Computed values

Within r²SCAN, trigonal Co2Mg3 in #164 is found to have a net spin moment of 0.59 μB per atom.

monoclinic AlCa2IrO6 in #12 (in the Ca2IrGaO6 lattice) was studied in r2SCAN+rVV10, where its net spin moment equals 0.20 μB per atom.

Within MS-PBEl, L21 Co2GeMn (-3% equibiaxial strain in (001)) is found to have a net spin moment of 1.25 μB per atom. Measurements on unstrained Co2GeMn (Fm-3m) find a saturation moment per atom of 1.232 μB.

Within r²SCAN, CeBiTe in P4/nmm (on the lattice of LaBiTe) is found to have a net spin moment of 0.32 μB per atom.

Within r²SCAN, rhombohedral AlF6Ni in #148 is found to have a net spin moment of 0.38 μB per atom.

cubic C2Co6GaMg in #225 (-3% [111] uniaxial strain) was studied in BEEF-vdW, where its net spin moment equals 0.11 μB per atom.

Within GGA-PBEsol, Fe5Si in P-62m (+0.5% biaxial strain in the (0001) plane) is found to have a net spin moment of 0.72 μB per atom.

Rb2AgCrI6 in P-3m1 (spins ferromagnetic) was studied in r²SCAN, where its net spin moment equals 0.30 μB per atom.

trigonal Co2Cu3In5 in #156 (P = 12 GPa) was studied in GGA-PBEsol (remark: doubtful: the run may have ended in a false, metastable or unconverged electronic or spin state), where its net spin moment equals 0.08 μB per atom.

triclinic Mg2MnO6Te in #1 (UUD spin structure) was studied in r²SCAN, where its net spin moment equals 0.17 μB per atom.

Within r²SCAN, tetragonal Co2Mo in #141 (in the TaCo2 lattice) is found to have a net spin moment of 0.76 μB per atom.

Within GGA-PBEsol, rhombohedral O6VY3 in #146 is found to have a net spin moment of 0.20 μB per atom.

Within WC, MnAu2Ga in Pmmm is found to have a net spin moment of 0.00 μB per atom.

ErIrSi3 in I4mm (+0.8% uniaxial strain along [001]) was studied in PBEsol+SOC, where its net spin moment equals 0.48 μB per atom.

Within r²SCAN, Mn3Rh in P-4m2 is found to have a net spin moment of 0.00 μB per atom.

tetragonal CuNpOP in #129 (+1.6% [001] uniaxial strain) was studied in GGA-PBEsol, where its net spin moment equals 0.76 μB per atom.

rhombohedral CrF6Sr in #166 was studied in mBEEF, where its net spin moment equals 0.25 μB per atom.

Within HISS, tetragonal Eu4MgSr in #123 is found to have a net spin moment of 5.06 μB per atom.

Within r²SCAN, tetragonal AuV in #123 is found to have a net spin moment of 0.00 μB per atom.

Within HSE, orthorhombic Mn2Ni4PdPt in #47 (+2.25% equibiaxial strain in (001)) is found to have a net spin moment of 1.51 μB per atom.

Within GGA-PBEsol, tetragonal Fe5MnTl4 in #123 is found to have a net spin moment of 1.31 μB per atom.

Within r²SCAN, Co4Ni3 in Cm is found to have a net spin moment of 1.33 μB per atom.

Within HSE, orthorhombic CoFe2Ge8Ni in #71 (+0.8% equibiaxial strain in (010)) is found to have a net spin moment of 0.14 μB per atom.

VCo4Ga3 in I4/mmm was studied in r²SCAN, where its net spin moment equals 0.31 μB per atom.